Comparing methods with experiment: volume

### C12H12N2O7 (P21212)
| source | value | notes |
|---|---|---|
| r2SCAN+rVV10 | 9.13 Å³/atom | calculated |
| experiment | 9.60 Å³/atom | 296 K, diffraction |

### NaAuSe2 (P21/c)
| source | value | notes |
|---|---|---|
| HSE06 | 24.76 Å³/atom | calculated |
| PBEsol | 23.76 Å³/atom | calculated |
| r2SCAN+rVV10 | 23.56 Å³/atom | calculated |
| MACE-MPA-0 (machine-learned potential) | 25.64 Å³/atom | calculated |
| PBE | 25.35 Å³/atom | calculated |
| r2SCAN | 24.3 Å³/atom | calculated |
| PET-OMAD-S (machine-learned potential) | 23.79 Å³/atom | calculated |
| experiment | 23.74 Å³/atom | diffraction |

### Ba2Yb(BO3)2Cl (P21/m)
| source | value | notes |
|---|---|---|
| r2SCAN | 15.72 Å³/atom | calculated |
| experiment | 15.70 Å³/atom | diffraction |

### K2Fe3(P2O7)2·2H2O (P21/c)
| source | value | notes |
|---|---|---|
| r2SCAN+U | 11.92 Å³/atom | calculated |
| experiment | 11.87 Å³/atom | 173 K, diffraction |